Simulation summary

ZrHf₂S₆ (P3̄m1) was studied in rev-vdW-DF2, where its formation energy equals -1.7 eV/atom.

Pb₂MgS₂Se (P3̄m1) was studied in DFT-PBEsol (remark: doubtful: the gap is so narrow that the bands may be inverted), where its electron effective mass equals 0.25 m_e.

InGa₂Sb₃ (I4̄m2) (biaxial ε∥ = +2.4%, (100) plane) was studied in DFT-PBEsol, where its energy relative to the unstrained cell equals 10.02 meV/atom and its mean in-plane stress, positive in tension equals 2.230 GPa.

Within GW (G0W0@PBE), SnGeSi₂O₈ (C2) is found to have a calculated band gap of 6.3 eV.

InSc₃O₆ (R3) was studied in SevenNet-l3i5+D3(BJ) (machine-learned potential), where its elastic constant C44 equals 74.81 GPa, its Poisson's ratio (Hill average) equals 0.319, its longitudinal speed of sound in a polycrystal equals 7.498 km/s, its transverse speed of sound in a polycrystal equals 3.867 km/s and its elastic Debye temperature equals 562.0 K.

Within DFT-PBE, Pb₃ZrTi₂O₉ (Pm) (remark: doubtful) is found to have an electron effective mass of 1.12 m_e.

CaZn₂CdO₄ (Pm) was studied in DFT-PBEsol, where its mean distance from the Ca site to its 4 nearest neighbours equals 2.252 Å.

HfTiBr₅Cl₃ (P1) (biaxial ε∥ = +1.5%, (001) plane) was studied in PBE+D3(BJ), where its longest distance from Cl to its first shell of neighbours equals 2.592 Å and its strain normal to the (001) plane equals -1.056 %.

Within DFT (r2SCAN), GeBiSbTe₄ (C2/m) (biaxial ε∥ = -2%, (001) plane) (remark: doubtful: the average over energy may be far from the value at the Fermi level itself, and can even change the other way) is found to have a density of states within about 0.4 eV of the Fermi level of 0.411 states/eV per atom.

NaNiTiF₆ (P321) was studied in PBE+U, where its formation energy equals -3.0 eV/atom.

Within DFT (r2SCAN), Sc₂GaAlO₆ (P6̄m2) (remark: doubtful: it includes the strain energy of another functional's geometry) is found to have a formation energy of -3.3 eV/atom.

Within PET-OMat-S (machine-learned potential), MoAg (R3̄m) is found to have a lowest optical phonon at the zone centre (negative if imaginary) of 89.41 cm⁻¹.

Within revTPSS, rock-salt BaO (Fm-3m) (at 1 GPa) (remark: without LO-TO splitting) is found to have a highest zone-center phonon of 115 cm-1. Measurements on BaO (Fm-3m) at ambient pressure find a highest zone-centre phonon of 146 cm⁻¹ (infrared TO mode).

Within DFT-PBE, Ga₂NP (P3m1) is found to have a formation energy of -0.2 eV/atom.

Within SevenNet-l3i5+D3(BJ) (machine-learned potential), In₆WO₁₂ (R3̄) (+1% [11̄00] uniaxial strain, lateral dimensions fixed) is found to have an energy relative to the unstrained cell of 0.876 meV/atom and a uniaxial stress, positive in tension of 2.195 GPa.

hexagonal mercury(II) oxide (-0.75% uniaxial deformation along [11̄00]) was studied in r²SCAN+D3(BJ)-ATM, where its lowest optical phonon at the zone centre (negative if imaginary) equals 39.13 cm⁻¹, its mean electronic relative permittivity equals 5.526 and its long-wavelength refractive index (mean over directions) equals 2.351. As measured, unstrained HgO (montroydite, orthorhombic, Pnma) has a refractive index of 2.5 (at 589 nm, single value).

Within DFT-PBE, KLaCrO₄ (I4mm) is found to have a volume of 13 Å³/atom.

Within rev-vdW-DF2, Sn₂Ge₂SSe₃ (Pm) (at p = 3 GPa) is found to have a longest distance from Se to its first shell of neighbours of 2.805 Å and a change in volume of -7.424 %.

Within DFT (LDA), BaSr₃Pb₄ (Cm) (biaxial ε∥ = +1%, (001) plane) is found to have a calculated band gap of 0.0 eV.

PbHfO₃ (lead hafnate) (R3m) was studied in GW (G0W0@PBE), where its calculated band gap equals 3.5 eV. Experiment gives PbHfO3 (perovskite, Pbam) a band gap of 3.4 eV (optical measurement).

TaNbCN (R3̄m) (R3̄m chemical order, 12% hetero-pairs) was studied in PET-MAD-S 1.6 (machine-learned potential), where its energy relative to the R-3m order with 25% unlike pairs equals 3.386 meV/atom.

Within revTPSS, Sn3Si5Ge8 (Cm) (Cm order with 54% unlike pairs) (remark: doubtful: it includes the strain energy of another functional's geometry) is found to have a formation energy of 0.1 eV/atom.

PbSi₅C₆ (P3m1) was studied in GFN1-xTB (tight binding), where its bulk modulus equals 184 GPa.

In₂Al₂PBi₃ (Pmm2) was studied in MACE-MPA-0+D3(BJ) (machine-learned potential), where its bulk modulus equals 49 GPa.